Computed values

| Compound | Space group | System | Functional | Computed band gap [eV] | lab value |
|---|---|---|---|---|---|
| spinel CdIn2O4 | Fd-3m | - | sX-LDA | 2.34 | - |
| orthorhombic ordered Rb₀.₅K₀.₅AuSe₀.₅S₀.₅ | Amm2 | - | PBE0 | 3.50 | - |
| Ga5AlN5As | P3m1 | - | MN12-SX | 0.00 | - |
| orthorhombic K₂PtS₂ | Immm | - | HSE | 2.39 | - |
| orthorhombic Hf₃TaN₄ | Pmm2 | - | rev-vdW-DF2 | 0.00 | - |
| CsCl-type cobalt monosilicide | - | +1% [001] uniaxial strain | PBEsol+DMFT | 0.00 | - |
| AlGaO2Cl2 | Pmm2 | - | LDA | 4.10 | - |
| monoclinic barium antimonate (BaSb₂O₆) | C2/m | - | GGA-PBEsol | 1.88 | - |
| chalcopyrite lithium indium telluride | - | - | r²SCAN | 1.91 | band gap = 1.46 eV (chalcopyrite) |
| orthorhombic AuC₄N₃ | Ima2 | - | r²SCAN+D3(BJ) | 2.87 | - |
| monoclinic MgCd₂Zn₃Se₆ | Cm | - | LDA | 0.77 | - |
| cubic CaSiO3 perovskite | Pm-3m | +2% uniaxial strain along [001] | r²SCAN | 4.69 | - |
| orthorhombic NbVO₅ | Ama2 | +3.6% (001) biaxial strain | mBEEF | 2.34 | - |
| hexagonal silver chloride (AgCl) | P6₃/mmc | - | HISS | 3.05 | AgCl (rock-salt, Fm-3m): band gap = 3.2 eV (300 K, indirect) |
| GaAl2As2Bi | Cm | - | GW (G₀W₀@HSE06) | 1.19 | - |
| monoclinic GeSiCSn | Cc | - | GGA-PBEsol | 0.00 | - |
| Ga2AlN3 | I-4m2 | +0.8% uniaxial strain along [110] | HSE | 3.72 | Ga2AlN3 (alloy, P63mc): band gap = 4.09 eV (film, photoluminescence peak) |
| Li2InGaTe4 | I-4 | - | HSE | 2.43 | - |
| monoclinic ordered Rb₀.₅Na₀.₅IO₃ | Pm | - | HSE12s | 4.25 | - |
| monoclinic Sr₂YAgSe₄ | P2/m | - | MS0 | 1.16 | - |
| orthorhombic LaMoN₃ | Pmc2₁ | +1.6% [010] uniaxial strain | DD-RSH-CAM+SOC | 1.86 | - |
| tetragonal CuAuCdSiTe₄ | I4̄ | - | HSE | 0.89 | - |
| tetragonal Ga₂AlNAs₂ | I4̄m2 | at 10 GPa | HSE | 0.90 | - |
| trigonal GeSn₂Te₃ | P3̄m1 | - | r²SCAN0 | 0.90 | - |
| SnS2 | Pnnm | - | r²SCANh | 0.62 | SnS2 (P-3m1): band gap = 2.2 eV (298 K, direct) |
| chalcopyrite CuAlSe2 | I-42d | +1.5% uniaxial strain along [110] | LDA | 0.98 | unstrained CuAlSe2 (chalcopyrite, I-42d): band gap = 2.7 eV (direct) |
| monoclinic ordered Rb₀.₅K₀.₅AsF₄ | C2 | - | BEEF-vdW | 4.69 | - |
| monoclinic Cu₂MnSnOSe₃ | Cm | - | r²SCAN | 0.00 | - |
| monoclinic ordered Nb₂CSe₀.₅S₀.₅Te | Cm | - | rVV10 | 0.00 | - |
| orthorhombic ordered V₂Te₀.₅Se₀.₅ | Imma | - | BEEF-vdW | 0.00 | - |
| TaAu6Al | P4/mmm | - | r²SCAN+D3(BJ) | 0.00 | - |
| zinc-blende ZnSe | F-43m | +0.75% uniaxial strain along [110] | HSE | 2.39 | unstrained ZnSe (sphalerite, F-43m): band gap = 2.58 eV (at Γ) |